{"compound": "ZrV3Co2", "space_group": "Fmm2", "method": "MACE-MPA-0 (machine-learned potential)", "shear modulus (VRH average) [GPa]": 26.80, "polycrystalline Young's modulus (Hill) [GPa]": 75.47, "maximum phonon frequency at Γ (simulation cell) [cm^-1]": 219.9, "Poisson's ratio ν_H in the Hill approximation": 0.408, "v_L (polycrystal) [km/s]": 4.913, "polycrystalline transverse sound velocity [km/s]": 1.936}
{"compound": "GaAl4As3Bi2", "space_group": "R3m", "method": "PBEsol", "shear modulus (VRH average) [GPa]": 28.54, "polycrystalline Young's modulus (Hill) [GPa]": 73.28, "stiffness matrix element C11 [GPa]": 98.31, "stiffness matrix element C12 [GPa]": 39.35, "stiffness matrix element C13 [GPa]": 30.58, "stiffness matrix element C33 [GPa]": 110.4}
{"compound": "CoNi4Al5", "space_group": "P4/mmm", "method": "PET-OMat-S (machine-learned potential)", "shear modulus (VRH average) [GPa]": 74.19, "polycrystalline Young's modulus (Hill) [GPa]": 192.8, "stiffness matrix element C11 [GPa]": 208.8, "stiffness matrix element C12 [GPa]": 133.1, "stiffness matrix element C13 [GPa]": 138.9, "stiffness matrix element C33 [GPa]": 202.9}
{"compound": "BaPdAlGa", "space_group": "R3m", "method": "PET-MAD-S 1.6 (machine-learned potential)", "shear modulus (VRH average) [GPa]": 25.14, "polycrystalline Young's modulus (Hill) [GPa]": 66.09, "stiffness matrix element C11 [GPa]": 121.3, "stiffness matrix element C12 [GPa]": 64.89, "stiffness matrix element C13 [GPa]": 24.49, "stiffness matrix element C33 [GPa]": 85.89}
{"compound": "Ag3PtCu2Al2", "space_group": "Fmmm", "method": "PET-MAD-S 1.6 (machine-learned potential)", "shear modulus (VRH average) [GPa]": 39.81, "polycrystalline Young's modulus (Hill) [GPa]": 108.0, "maximum phonon frequency at Γ (simulation cell) [cm^-1]": 277.5, "Poisson's ratio ν_H in the Hill approximation": 0.356, "v_L (polycrystal) [km/s]": 4.249, "polycrystalline transverse sound velocity [km/s]": 2.010}
{"compound": "KNaHgF6", "space_group": "P312", "method": "PBEsol", "remark": "doubtful: differences from other cells or methods may come from unequal k-meshes, smearings or other settings", "shear modulus (VRH average) [GPa]": 6.86, "polycrystalline Young's modulus (Hill) [GPa]": 18.51, "stiffness matrix element C11 [GPa]": 33.95, "stiffness matrix element C12 [GPa]": 24.21, "stiffness matrix element C44 [GPa]": 11.23}
{"compound": "InGa2Sb3", "space_group": "Pmm2", "method": "PBEsol", "shear modulus (VRH average) [GPa]": 26.02, "polycrystalline Young's modulus (Hill) [GPa]": 66.11, "Poisson's ratio ν_H in the Hill approximation": 0.271, "calculated Vickers hardness (empirical relation) [GPa]": 3.928, "v_L (polycrystal) [km/s]": 3.837, "polycrystalline transverse sound velocity [km/s]": 2.152}
{"compound": "Ga2Al3As4Bi", "space_group": "R3m", "method": "PET-OMat-S (machine-learned potential)", "shear modulus (VRH average) [GPa]": 31.78, "polycrystalline Young's modulus (Hill) [GPa]": 79.88, "stiffness matrix element C11 [GPa]": 97.95, "stiffness matrix element C12 [GPa]": 31.87, "stiffness matrix element C13 [GPa]": 30.11, "stiffness matrix element C33 [GPa]": 113.2}
{"compound": "pyrite-type ruthenium(IV) sulfide", "space_group": "Pa-3", "system": "at p = 6 GPa", "method": "PET-OMAD-S (machine-learned potential)", "shear modulus (VRH average) [GPa]": 128.2, "polycrystalline Young's modulus (Hill) [GPa]": 319.6, "stiffness matrix element C11 [GPa]": 453.3, "stiffness matrix element C12 [GPa]": 88.65, "stiffness matrix element C44 [GPa]": 101.0, "Poisson's ratio ν_H in the Hill approximation": 0.247}
{"compound": "Mo4Cu", "space_group": "I4/m", "method": "PBEsol", "shear modulus (VRH average) [GPa]": 67.70, "polycrystalline Young's modulus (Hill) [GPa]": 186.1, "stiffness matrix element C11 [GPa]": 356.1, "stiffness matrix element C12 [GPa]": 168.2, "stiffness matrix element C13 [GPa]": 202.8, "stiffness matrix element C33 [GPa]": 362.1}
{"compound": "ordered Hf0.75Ti0.25C", "space_group": "P4/mmm", "method": "PET-MAD-S 1.6 (machine-learned potential)", "shear modulus (VRH average) [GPa]": 176.6, "polycrystalline Young's modulus (Hill) [GPa]": 418.0, "stiffness matrix element C11 [GPa]": 452.1, "stiffness matrix element C12 [GPa]": 123.7, "stiffness matrix element C13 [GPa]": 85.97, "stiffness matrix element C33 [GPa]": 487.4}
{"compound": "α-stannous sulfide", "method": "r²SCAN", "shear modulus (VRH average) [GPa]": 17.63, "polycrystalline Young's modulus (Hill) [GPa]": 42.74, "Poisson's ratio ν_H in the Hill approximation": 0.212, "v_L (polycrystal) [km/s]": 3.140, "polycrystalline transverse sound velocity [km/s]": 1.898, "expt.": "shear modulus 14.5 GPa (ultrasonic pulse echo), Young's modulus 39.6 GPa (ultrasonic pulse echo), Poisson's ratio 0.251 (polycrystal, 97% dense, ultrasonic longitudinal and transverse speeds), longitudinal speed of sound 3715 m/s (ultrasonic pulse echo), transverse speed of sound 1701 m/s (ultrasonic pulse echo)"}
{"compound": "ScAsO3", "space_group": "R3m", "method": "PET-MAD-S 1.6 (machine-learned potential)", "shear modulus (VRH average) [GPa]": 33.48, "polycrystalline Young's modulus (Hill) [GPa]": 89.60, "stiffness matrix element C11 [GPa]": 186.3, "stiffness matrix element C12 [GPa]": 105.8, "stiffness matrix element C13 [GPa]": 54.40, "stiffness matrix element C33 [GPa]": 99.13}
{"compound": "MgCN2", "space_group": "C2/m", "method": "PBEsol", "remark": "doubtful: it relaxed to a cell whose proportions differ from the given one's by over 8%", "shear modulus (VRH average) [GPa]": 25.61, "polycrystalline Young's modulus (Hill) [GPa]": 70.92, "stiffness matrix element C11 [GPa]": 147.4, "stiffness matrix element C12 [GPa]": 45.23, "stiffness matrix element C13 [GPa]": 60.40, "stiffness matrix element C33 [GPa]": 381.9}
{"compound": "KNa2YCl6", "space_group": "R3", "method": "PBEsol", "shear modulus (VRH average) [GPa]": 7.11, "polycrystalline Young's modulus (Hill) [GPa]": 18.91, "stiffness matrix element C11 [GPa]": 28.53, "stiffness matrix element C12 [GPa]": 15.97, "stiffness matrix element C13 [GPa]": 13.36}
{"compound": "VBiO5", "space_group": "C2/c", "method": "PET-OMAD-S (machine-learned potential)", "shear modulus (VRH average) [GPa]": 21.98, "polycrystalline Young's modulus (Hill) [GPa]": 55.40, "Poisson's ratio ν_H in the Hill approximation": 0.260, "v_L (polycrystal) [km/s]": 3.640, "polycrystalline transverse sound velocity [km/s]": 2.073, "Debye temperature (elastic) [K]": 273.6}
{"compound": "Ba6Cu2AuBi3", "space_group": "Immm", "method": "PBEsol", "shear modulus (VRH average) [GPa]": 15.37, "polycrystalline Young's modulus (Hill) [GPa]": 39.78, "Poisson's ratio ν_H in the Hill approximation": 0.294, "v_L (polycrystal) [km/s]": 2.709, "polycrystalline transverse sound velocity [km/s]": 1.464, "Debye temperature (elastic) [K]": 149.8}
{"compound": "Zr2MoAu", "space_group": "P4/mmm", "method": "PET-MAD-S 1.6 (machine-learned potential)", "shear modulus (VRH average) [GPa]": 45.90, "polycrystalline Young's modulus (Hill) [GPa]": 122.0, "stiffness matrix element C11 [GPa]": 185.4, "stiffness matrix element C12 [GPa]": 105.7, "stiffness matrix element C13 [GPa]": 80.16, "stiffness matrix element C33 [GPa]": 172.8}
{"compound": "YTiS", "space_group": "P4/nmm", "method": "MACE-MPA-0 (machine-learned potential)", "shear modulus (VRH average) [GPa]": 48.13, "polycrystalline Young's modulus (Hill) [GPa]": 120.7, "stiffness matrix element C11 [GPa]": 139.9, "stiffness matrix element C12 [GPa]": 93.19, "stiffness matrix element C13 [GPa]": 38.18, "stiffness matrix element C33 [GPa]": 127.9}
{"compound": "ordered Ta0.5Nb0.5Ni", "space_group": "P4/mmm", "method": "PET-OMat-S (machine-learned potential)", "shear modulus (VRH average) [GPa]": 50.62, "polycrystalline Young's modulus (Hill) [GPa]": 139.0, "stiffness matrix element C11 [GPa]": 216.6, "stiffness matrix element C12 [GPa]": 203.0, "stiffness matrix element C13 [GPa]": 127.7, "stiffness matrix element C33 [GPa]": 288.0}
{"compound": "Ga4In2N2SbAs3", "space_group": "P1", "method": "PET-OMAD-S (machine-learned potential)", "shear modulus (VRH average) [GPa]": 39.11, "polycrystalline Young's modulus (Hill) [GPa]": 100.1, "maximum phonon frequency at Γ (simulation cell) [cm^-1]": 583.8, "ΔH_mix relative to Ga2InNSb2 (Imm2) and Ga2InNAs2 (Imm2) [meV atom⁻¹]": 10.72, "Poisson's ratio ν_H in the Hill approximation": 0.280, "v_L (polycrystal) [km/s]": 4.647}
{"compound": "CaLu2O4", "space_group": "Cmcm", "method": "PET-OMAD-S (machine-learned potential)", "shear modulus (VRH average) [GPa]": 59.72, "polycrystalline Young's modulus (Hill) [GPa]": 153.4, "Poisson's ratio ν_H in the Hill approximation": 0.284, "v_L (polycrystal) [km/s]": 4.913, "polycrystalline transverse sound velocity [km/s]": 2.698, "Debye temperature (elastic) [K]": 379.6}
{"compound": "Ti3W3Al2C4", "space_group": "P-3m1", "method": "PET-MAD-S 1.6 (machine-learned potential)", "shear modulus (VRH average) [GPa]": 126.4, "polycrystalline Young's modulus (Hill) [GPa]": 309.7, "stiffness matrix element C11 [GPa]": 339.0, "stiffness matrix element C12 [GPa]": 99.61, "stiffness matrix element C13 [GPa]": 119.1, "stiffness matrix element C33 [GPa]": 338.0}
{"compound": "V2Cu3Zn", "space_group": "P4/mmm", "method": "PET-OMAD-S (machine-learned potential)", "shear modulus (VRH average) [GPa]": 54.11, "polycrystalline Young's modulus (Hill) [GPa]": 145.5, "stiffness matrix element C11 [GPa]": 224.1, "stiffness matrix element C12 [GPa]": 102.9, "stiffness matrix element C13 [GPa]": 132.6, "stiffness matrix element C33 [GPa]": 220.1}
{"compound": "Sr2CuAgF8", "space_group": "Fmmm", "method": "SevenNet-l3i5 (machine-learned potential)", "shear modulus (VRH average) [GPa]": 22.55, "polycrystalline Young's modulus (Hill) [GPa]": 59.83, "maximum phonon frequency at Γ (simulation cell) [cm^-1]": 417.9, "ΔH_mix relative to SrAgF4 (I4/mcm) and SrCuF4 (I4/mcm) [meV atom⁻¹]": 8.628, "Poisson's ratio ν_H in the Hill approximation": 0.326, "v_L (polycrystal) [km/s]": 4.422}
{"compound": "V6PtSi", "space_group": "Pm-3", "method": "LDA", "shear modulus (VRH average) [GPa]": 110.2, "polycrystalline Young's modulus (Hill) [GPa]": 286.4, "stiffness matrix element C11 [GPa]": 406.4, "stiffness matrix element C12 [GPa]": 154.5, "stiffness matrix element C44 [GPa]": 100.8, "Poisson's ratio ν_H in the Hill approximation": 0.300}
{"compound": "Mg3Ir2RhAl3", "space_group": "P-62m", "method": "PET-OMAD-S (machine-learned potential)", "shear modulus (VRH average) [GPa]": 56.25, "polycrystalline Young's modulus (Hill) [GPa]": 147.0, "stiffness matrix element C11 [GPa]": 220.9, "stiffness matrix element C12 [GPa]": 110.0, "stiffness matrix element C13 [GPa]": 87.76, "stiffness matrix element C33 [GPa]": 156.3}
{"compound": "PtPdCoNi", "space_group": "Imma", "method": "EAM (force field)", "shear modulus (VRH average) [GPa]": 60.62, "polycrystalline Young's modulus (Hill) [GPa]": 165.9, "maximum phonon frequency at Γ (simulation cell) [cm^-1]": 275.7, "Poisson's ratio ν_H in the Hill approximation": 0.368, "v_L (polycrystal) [km/s]": 4.633, "polycrystalline transverse sound velocity [km/s]": 2.116}
{"compound": "Ta2W2Cu", "space_group": "C2/m", "method": "EAM (force field)", "shear modulus (VRH average) [GPa]": 84.89, "polycrystalline Young's modulus (Hill) [GPa]": 221.3, "Poisson's ratio ν_H in the Hill approximation": 0.303, "v_L (polycrystal) [km/s]": 4.282, "polycrystalline transverse sound velocity [km/s]": 2.274, "Debye temperature (elastic) [K]": 300.0}
{"compound": "Ba2SrZn3O6", "space_group": "C2", "method": "rigid-ion Morse (force field)", "shear modulus (VRH average) [GPa]": 28.91, "polycrystalline Young's modulus (Hill) [GPa]": 77.12, "maximum phonon frequency at Γ (simulation cell) [cm^-1]": 726.6, "ΔH_mix relative to BaZnO2 (P3121) and SrZnO2 (P3121) [meV atom⁻¹]": -0.845, "Poisson's ratio ν_H in the Hill approximation": 0.334, "v_L (polycrystal) [km/s]": 4.585}
{"compound": "Ti2Nb3Fe", "space_group": "R-3m", "method": "PET-OMat-S (machine-learned potential)", "shear modulus (VRH average) [GPa]": 59.76, "polycrystalline Young's modulus (Hill) [GPa]": 159.2, "stiffness matrix element C11 [GPa]": 230.1, "stiffness matrix element C12 [GPa]": 110.4, "stiffness matrix element C13 [GPa]": 127.4, "stiffness matrix element C33 [GPa]": 234.8}
{"compound": "AgIn3P2Te2", "space_group": "P-4m2", "method": "PBEsol", "shear modulus (VRH average) [GPa]": 19.82, "polycrystalline Young's modulus (Hill) [GPa]": 53.01, "stiffness matrix element C11 [GPa]": 84.93, "stiffness matrix element C12 [GPa]": 31.81, "stiffness matrix element C13 [GPa]": 45.39, "stiffness matrix element C33 [GPa]": 73.82}